SrO (space group P63/mmc), no spin by DFT-r2SCAN → calculated least direct gap 3.03 eV; vs experiment: SrO (Fm-3m): smallest direct gap 5.79 eV (at X, at an unstated temperature, by optical measurements, on a single crystal)
Mg3SbAs (space group P3m1, trigonal) by HSE06+D3 → calculated least direct gap 1.26 eV, density 4.03 g/cm³, energy above competing phases 23 meV/atom
MnCa2BaPHF4 (11-20) (space group R3m, rhombohedral) by DFT-r2SCAN → surface energy 0.6 J/m2
Ca3InSbTe3 (space group Pm-3m) by r²SCAN+rVV10 → net magnetic moment 0.0 μB/atom
Sc2MnB2 (space group P4/mbm) by DFT-r2SCAN → net magnetic moment 0.0 μB/atom
Ti2Zn3N4 (space group R3m, rhombohedral) by DFT-r2SCAN → volume 12 Å³/atom
AlTa3N6 (space group Cm) by DFT-r2SCAN → formation energy -1.2 eV/atom
CoFe (space group P4/mmm, tetragonal) by OFR2 → largest atomic moment 2.57 μB, magnetisation 2.22 T, size of the spin polarisation at Fermi level 52 %, lead of parallel spins over the best other order 9 meV per magnetic atom; vs experiment: Fe0.5Co0.5 (alloy): ordered moment 2.9 μB (for Fe, neutron diffraction); CoFe (bcc, Im-3m): saturation magnetisation 2.45 T (300 K)
La4O5 (space group R-3m) by DFT-r2SCAN → calculated least direct gap 1.12 eV
Hf6AlP2 (space group Pnma) by r²SCAN+rVV10 → formation energy -0.8 eV/atom
Al3NbO6 (space group C2/m), no spin by DFT-r2SCAN → calculated band gap 0.8 eV
TiYO3 (space group Cc, monoclinic) by r²SCAN+U → bulk modulus 145 GPa; vs experiment: TiYO3 (GdFeO3-type perovskite, Pnma): bulk modulus 163 GPa (isothermal, from high-pressure compression)
Fe2SrSiO5 (space group P63, hexagonal) by r²SCAN+U → net magnetic moment 0.0 μB/atom
AgSr2F7 (space group P-1, triclinic) by DFT-r2SCAN → net magnetic moment 0.0 μB/atom
TbZrVO6 (space group C2/c) by DFT-r2SCAN → formation energy -3.4 eV/atom
U3N5 (space group P-1, triclinic) by DFT-r2SCAN → density 11.40 g/cm³, energy above competing phases -2 meV/atom, cohesive energy 6.71 eV/atom, states at Fermi level 0.20 per eV per atom
CuCrF8 (space group I4/m) by r²SCAN+U+rVV10 → formation energy -2.0 eV/atom
ThSi (space group Fm-3m, cubic) by r²SCAN+rVV10 → bulk modulus 92 GPa
RuAlO4 (space group P2/c, monoclinic) by DFT-r2SCAN (remark: not an altermagnet) → spin polarisation of a current along its best direction 0.00 %, largest altermagnetic splitting 0.00 eV, mean altermagnetic splitting 0.000 eV
Ga2InGe3 (space group P6/mmm, hexagonal) by DFT-r2SCAN → density 6.57 g/cm³, energy above competing phases 245 meV/atom, cohesive energy 3.04 eV/atom, states at Fermi level 0.41 per eV per atom
GaNbWS5 (space group P1) by r²SCAN+rVV10 → formation energy -1.0 eV/atom
NiNaO2 (space group P3121, trigonal) by DFT-HSE06 → largest atomic moment 1.90 μB, magnetisation 0.00 T, lead of parallel spins over the best other order -260 meV per magnetic atom; vs experiment: NiNaO2 (monoclinic Jahn-Teller distorted layered structure, C2/m): ordered moment 1 μB (powder, for Ni, neutron diffraction)
AlTi2Ho (space group Cmcm, orthorhombic) by DFT-r2SCAN → volume 21 Å³/atom
Bi8Rh3Fe (space group Cm, monoclinic) by r²SCAN+rVV10 → formation energy -0.1 eV/atom
ZrZnBa2S5 (space group Pnma, orthorhombic) by DFT-r2SCAN → formation energy -1.9 eV/atom
Cu2RhSc (space group Pma2, orthorhombic) by DFT-r2SCAN → density 8.10 g/cm³, energy above competing phases 48 meV/atom, cohesive energy 4.80 eV/atom, states at Fermi level 0.31 per eV per atom
Mo3Fe4O15 (space group R3, rhombohedral), transition: Néel by HSE06 fit to orders → Curie-Weiss temperature by the fit to orders in HSE06 -805 K
ZrCo2Ag (space group P4/nmm) by DFT-r2SCAN → density 8.63 g/cm³, energy above competing phases 147 meV/atom, cohesive energy 4.54 eV/atom, states at Fermi level 0.56 per eV per atom
Sc2Te3 (space group Immm, orthorhombic) by r²SCAN+rVV10 → density 5.24 g/cm³, cohesive energy 4.59 eV/atom; vs experiment: Sc2Te3 (hexagonal): density 5.29 g/cm³ (298 K); Sc2Te3 (phase not stated): cohesive energy 4.38 eV per atom (heats of formation)
Co3Ni (space group Pm-3m) by DFT-r2SCAN → shear modulus 87 GPa, Young's modulus 230 GPa
Ge2ClF3 (space group P213), (100) surface by DFT-r2SCAN (remark: perhaps lowered by a distortion) → surface energy 0.1 J/m2
SnCdLi2Te4 (0 1 0) (space group Pmn21, orthorhombic) by r²SCAN+rVV10 → surface energy 0.2 J/m2